## β-indium monoselenide in P63/mmc, Au on the In site, 1/16 substitution
r2SCAN+D3(BJ) results
calculated maximum gap around the Fermi energy: 0.398 eV
calculated HOMO-LUMO energy gap ΔEHL: 0.039 eV
experiment: undoped InSe (P63/mmc): band gap 1.34 eV (12 K, photoluminescence)

## cadmium hafnium tin oxide (Cd4HfSnO8) in P2/m, neutral vacant Cd site (site 2 of 2), supercell of 28 atoms
HSE06 hybrid DFT results
calculated maximum gap around the Fermi energy: 2.354 eV
calculated HOMO-LUMO energy gap ΔEHL: 0.405 eV

## potassium palladium telluride (K2PdTe2) in C2/m, neutral He interstitial defect, supercell of 35 atoms
HSEsol results
calculated maximum gap around the Fermi energy: 0.935 eV
calculated HOMO-LUMO energy gap ΔEHL: 0.935 eV

## phenacite-type germanium(IV) nitride, Ni on the Ge site, 1/18 substitution
HSE06 hybrid DFT results
remark: doubtful
calculated maximum gap around the Fermi energy: 1.039 eV

## pyrite-type MgSe2 in Pa-3, Br substituting for Se, 1 in 16
r2SCAN meta-GGA results
calculated maximum gap around the Fermi energy: 0.996 eV
calculated HOMO-LUMO energy gap ΔEHL: 0.996 eV

## wolframite-type NiMoO4 in P2/c, Nb substituting for Ni, 1 in 4
r2SCAN+rVV10 results
remark: not the ground state; doubtful
calculated maximum gap around the Fermi energy: 0.777 eV
calculated HOMO-LUMO energy gap ΔEHL: 0.000 eV
experiment: undoped NiMoO4 (P2/c): band gap 1.7 eV (polycrystal, 295 K, optical reflectance edge)

## Ga6Te3Se2S in Cm
HSE06+D3(BJ) results
calculated maximum gap around the Fermi energy: 1.390 eV
calculated HOMO-LUMO energy gap ΔEHL: 1.390 eV

## Zn3CdSTe3 in Pmm2, neutral vacant Cd site, supercell of 32 atoms
MS-B86bl results
calculated maximum gap around the Fermi energy: 0.841 eV
calculated HOMO-LUMO energy gap ΔEHL: 0.000 eV

## TaK3Se2Po2 in Fmm2, W on the Ta site, 1/4 substitution
DD-RSH-CAM results
remark: doubtful
calculated maximum gap around the Fermi energy: 1.777 eV

## Hf2PtS4Se2 in P3m1, neutral Pt-on-Hf antisite (next to 6 S), 36-atom cell
vdW-DF2 results
calculated maximum gap around the Fermi energy: 0.310 eV
calculated HOMO-LUMO energy gap ΔEHL: 0.310 eV

## silver thioarsenate in Pmn21, Na on the Ag site (site 2 of 2), 1/12 substitution
HSE06 hybrid DFT results
calculated maximum gap around the Fermi energy: 1.707 eV
calculated HOMO-LUMO energy gap ΔEHL: 1.707 eV

## melilite-type CuBa2Ge2O7, F on the O site (next to 2 Ge), 1/28 substitution
HISS results
remark: doubtful: the run may have ended in a false, metastable or unconverged electronic or spin state
calculated maximum gap around the Fermi energy: 3.897 eV
calculated HOMO-LUMO energy gap ΔEHL: 0.000 eV
maximum site-projected spin moment: 0.622 μ_B

## nickel(II) orthosilicate spinel, P on the Si site, 1/8 substitution
HSE06 hybrid DFT results
calculated maximum gap around the Fermi energy: 4.082 eV
calculated HOMO-LUMO energy gap ΔEHL: 0.000 eV
total spin magnetic moment of the cell: 31 μ_B
maximum site-projected spin moment: 1.714 μ_B

## strontium silver fluoride (SrAg6F8) in R-3, Br on the F site (7-fold site), 1/16 substitution
HSE06 hybrid DFT results
calculated maximum gap around the Fermi energy: 2.241 eV
calculated HOMO-LUMO energy gap ΔEHL: 2.241 eV

## SnPtS2Se2, neutral Sn vacancy in a sheet, 36-atom cell
HISS+SOC results
calculated maximum gap around the Fermi energy: 1.132 eV
calculated HOMO-LUMO energy gap ΔEHL: 1.132 eV

## bismuth indate in Pnma, Si on the Bi site, 1/8 substitution
HSE06 hybrid DFT results
calculated maximum gap around the Fermi energy: 3.402 eV
calculated HOMO-LUMO energy gap ΔEHL: 0.000 eV